compound  space group  case  method  remark  magnetic moment per atom [μ_B/atom]  expt.
CoPtNi6  No. 123  -  DFT (r2SCAN)  -  0.84  -
double perovskite Ba2FeMoO6  Fm-3m  -  LDA+U  -  0.40  saturation moment per atom 0.36 μB (powder, SQUID magnetometry)
VAlO3  R32  +2% uniaxial strain along [11-20]  DFT-PBEsol  -  0.40  -
NdOBr  No. 129  -  HSEsol  not the ground state  1.00  -
NiSb  No. 194  using the PdSb cell parameters  DFT-PBEsol  -  0.00  -
ordered In0.5Al0.5MnSn  No. 99  ferromagnetic order  DFT (LDA)  -  0.87  -
FeCl2  No. 136  -  AM05  not the ground state  1.33  FeCl2 (R-3m): saturation moment per atom 1.467 μB (single crystal, in a saturating field, 4.2 K, saturation magnetisation above the metamagnetic transition)
HfCoNiSi2  No. 119  uniaxial strain ε = +3% along [001]  DFT-PBE  -  0.11  -
MnFeCo  No. 156  +2.4% strain along the [11-20] axis, no transverse cell relaxation  vdW-DF-cx  doubtful  0.09  -
ErHF  No. 216  P = 12 GPa  PW91+U  -  0.67  -
FeCo4  No. 139  +2% strain along the [100] axis, no transverse cell relaxation  DFT-PBEsol  -  1.78  unstrained Fe0.2Co0.8 (alloy): saturation moment per atom 1.95 μB
EuIr2Ge2  I4/mmm  -  DFT-PBE  -  1.38  -